DFT results

DFT (r2SCAN) run on KBrF6 in R-3m (remark: has imaginary modes) finished: optical dielectric constant = 2.39, refractive index = 1.55, birefringence = 0.040, normal-incidence reflectivity from ε∞ = 0.046, αel = 9.13 Å³ per formula unit, highest polar longitudinal optical phonon frequency = 605 cm-1
hybrid DFT (HSE06) run on O3-NaVS2 in R-3m finished: optical dielectric constant = 6.47, refractive index = 2.54, birefringence = 0.639, normal-incidence reflectivity from ε∞ = 0.190, αel = 11.2 Å³ per formula unit
hybrid DFT (HSE06) run on orthorhombic PbO in Pnma, #62 finished: optical dielectric constant = 6.28, refractive index = 2.51, birefringence = 0.206, normal-incidence reflectivity from ε∞ = 0.185, αel = 5.72 Å³ per formula unit [experiment: PbO (litharge, P4/nmm): refractive index = 2.665; PbO (phase not stated): size of the birefringence = 0.13]
DFT (r2SCAN) run on LaYO2Se in P21/m finished: optical dielectric constant = 4.98, ionic permittivity = 11.6, refractive index = 2.23, birefringence = 0.108, normal-incidence reflectivity from ε∞ = 0.145, αel = 13.8 Å³ per formula unit
hybrid DFT (HSE06) run on NiNF in P-3m1 finished: optical dielectric constant = 4.51, refractive index = 2.12, birefringence = 0.386, normal-incidence reflectivity from ε∞ = 0.129, αel = 3.77 Å³ per formula unit
hybrid DFT (HSE06) run on monoclinic CaFe2Si4O12 in C2, #5 finished: optical dielectric constant = 3.21, refractive index = 1.79, birefringence = 0.037, normal-incidence reflectivity from ε∞ = 0.080, αel = 21.8 Å³ per formula unit
r2SCAN and HSE06 run on orthorhombic CuPdO2 in Pmna, #53 finished: optical dielectric constant = 6.35, ionic permittivity = 2.65, refractive index = 2.52, birefringence = 0.229, normal-incidence reflectivity from ε∞ = 0.186, αel = 7.07 Å³ per formula unit
r2SCAN+U and HSE06 run on orthorhombic LiMnO2 finished: optical dielectric constant = 4.33, ionic permittivity = 23.0, refractive index = 2.08, birefringence = 0.380, normal-incidence reflectivity from ε∞ = 0.123, αel = 4.62 Å³ per formula unit
hybrid DFT (HSE06) run on monoclinic YMnF5 in C2/c, #15 finished: optical dielectric constant = 2.10, refractive index = 1.45, birefringence = 0.017, normal-incidence reflectivity from ε∞ = 0.034, αel = 6.96 Å³ per formula unit
DFT (r2SCAN) run on ErScS3 in Pnma finished: optical dielectric constant = 7.24, ionic permittivity = 12.9, refractive index = 2.69, birefringence = 0.083, normal-incidence reflectivity from ε∞ = 0.210, αel = 16.9 Å³ per formula unit
hybrid DFT (HSE06) run on H-type La2Si2O7 in P-1 finished: optical dielectric constant = 3.29, refractive index = 1.81, birefringence = 0.034, normal-incidence reflectivity from ε∞ = 0.084, αel = 15.1 Å³ per formula unit [experiment: La2Si2O7 (phase not stated): refractive index = 1.752 (at 589 nm, least principal value)]
DFT (r2SCAN) run on Y2Cu2O2TeSe in P4mm finished: optical dielectric constant = 7.51, ionic permittivity = 11.3, refractive index = 2.74, birefringence = 0.213, normal-incidence reflectivity from ε∞ = 0.216, αel = 22.8 Å³ per formula unit
hybrid DFT (HSE06) run on Li4Ga3Si3O12Cl sodalite finished: optical dielectric constant = 2.45, refractive index = 1.57, birefringence = 0.000, normal-incidence reflectivity from ε∞ = 0.049, αel = 23.9 Å³ per formula unit
r2SCAN+U and HSE06 run on trigonal ZnCoTeO6 in P-31c, #163 finished: optical dielectric constant = 5.36, ionic permittivity = 8.55, refractive index = 2.32, birefringence = 0.444, normal-incidence reflectivity from ε∞ = 0.157, αel = 13.4 Å³ per formula unit
DFT (r2SCAN) run on monoclinic Lu2Mo3O12 in C2/c, #15 finished: optical dielectric constant = 4.26, ionic permittivity = 8.15, refractive index = 2.06, birefringence = 0.060, normal-incidence reflectivity from ε∞ = 0.120, αel = 27.2 Å³ per formula unit
r2SCAN and r2SCAN+rVV10 run on orthorhombic CH4N3Rb in Pnma, #62 finished: optical dielectric constant = 2.87, ionic permittivity = 3.90, refractive index = 1.69, birefringence = 0.124, normal-incidence reflectivity from ε∞ = 0.066, αel = 8.14 Å³ per formula unit
DFT (r2SCAN) run on hexagonal KZnP in P6_3/mmc, #194 finished: optical dielectric constant = 6.86, ionic permittivity = 3.48, refractive index = 2.62, birefringence = 0.850, normal-incidence reflectivity from ε∞ = 0.200, αel = 11.4 Å³ per formula unit
hybrid DFT (HSE06) run on K3Pt2O4 in Cmcm finished: optical dielectric constant = 9.13, refractive index = 3.02, birefringence = 2.883, normal-incidence reflectivity from ε∞ = 0.253, αel = 28.2 Å³ per formula unit
DFT (r2SCAN) run on trigonal Li14P2O3N6 in P-3, #147 finished: optical dielectric constant = 3.46, ionic permittivity = 4.87, refractive index = 1.86, birefringence = 0.094, normal-incidence reflectivity from ε∞ = 0.090, αel = 23.5 Å³ per formula unit
DFT (r2SCAN) run on orthorhombic RbHfF5 in Cmce, #64 finished: optical dielectric constant = 2.29, ionic permittivity = 5.93, refractive index = 1.51, birefringence = 0.018, normal-incidence reflectivity from ε∞ = 0.042, αel = 7.49 Å³ per formula unit
hybrid DFT (HSE06) run on hexagonal CsCa(CO3)F in P-62m, #189 finished: optical dielectric constant = 2.43, refractive index = 1.56, birefringence = 0.098, normal-incidence reflectivity from ε∞ = 0.048, αel = 8.72 Å³ per formula unit
hybrid DFT (HSE06) run on rhombohedral Ni2PdTiO6 in R3, #146 finished: optical dielectric constant = 7.30, refractive index = 2.70, birefringence = 0.010, normal-incidence reflectivity from ε∞ = 0.211, αel = 16.4 Å³ per formula unit
r2SCAN+U+rVV10 and PBEsol+U run on monoclinic Ni(SO4)2 in C2/m, #12 finished: optical dielectric constant = 7.46, ionic permittivity = 5.07, refractive index = 2.73, birefringence = 2.231, normal-incidence reflectivity from ε∞ = 0.215, αel = 21.9 Å³ per formula unit
r2SCAN and r2SCAN+rVV10 run on trigonal SrMg2Bi2 in P-3m1, #164 finished: optical dielectric constant = 10.2, ionic permittivity = 5.22, refractive index = 3.20, birefringence = 0.002, normal-incidence reflectivity from ε∞ = 0.274, αel = 28.5 Å³ per formula unit
DFT (r2SCAN) run on double perovskite NaLa2TaO6 finished: optical dielectric constant = 4.20, ionic permittivity = 22.2, refractive index = 2.05, birefringence = 0.063, normal-incidence reflectivity from ε∞ = 0.118, αel = 17.1 Å³ per formula unit
hybrid DFT (HSE06) run on orthorhombic AgCu2F5 in Cmcm, #63 finished: optical dielectric constant = 2.63, refractive index = 1.62, birefringence = 0.105, normal-incidence reflectivity from ε∞ = 0.056, αel = 8.57 Å³ per formula unit
hybrid DFT (HSE06) run on monoclinic Ga3AlN4 in Cm, #8 finished: optical dielectric constant = 4.86, refractive index = 2.20, birefringence = 0.033, normal-incidence reflectivity from ε∞ = 0.141, αel = 12.0 Å³ per formula unit
r2SCAN+rVV10 and HSE06 run on Cs2Mn3S4 in Ibam finished: optical dielectric constant = 4.30, ionic permittivity = 3.13, refractive index = 2.07, birefringence = 0.133, normal-incidence reflectivity from ε∞ = 0.122, αel = 29.0 Å³ per formula unit
hybrid DFT (HSE06) run on rhombohedral HfS2 in R-3m, #166 finished: optical dielectric constant = 6.77, refractive index = 2.60, birefringence = 0.719, normal-incidence reflectivity from ε∞ = 0.198, αel = 10.7 Å³ per formula unit [experiment: HfS2 (P-3m1): electronic permittivity = 6.2 (in the basal plane), refractive index = 2.49]
DFT (r2SCAN) run on tetragonal Ag2ZnSiO4 in I-4, #82 finished: optical dielectric constant = 4.09, ionic permittivity = 6.31, refractive index = 2.02, birefringence = 0.041, normal-incidence reflectivity from ε∞ = 0.114, αel = 12.5 Å³ per formula unit
r2SCAN+rVV10 and PBEsol run on monoclinic La2I5 in P2_1/m, #11 finished: optical dielectric constant = 8.86, ionic permittivity = 3.19, refractive index = 2.98, birefringence = 0.817, normal-incidence reflectivity from ε∞ = 0.247, αel = 48.4 Å³ per formula unit
PBEsol+U run on orthorhombic TbFeO3 in Pnma, #62 finished: optical dielectric constant = 6.45, ionic permittivity = 20.2, refractive index = 2.54, birefringence = 0.075, normal-incidence reflectivity from ε∞ = 0.189, αel = 8.64 Å³ per formula unit [experiment: electronic permittivity = 4.81 (orthorhombic perovskite, single crystal, along c, 300 K, infrared reflectivity fit)]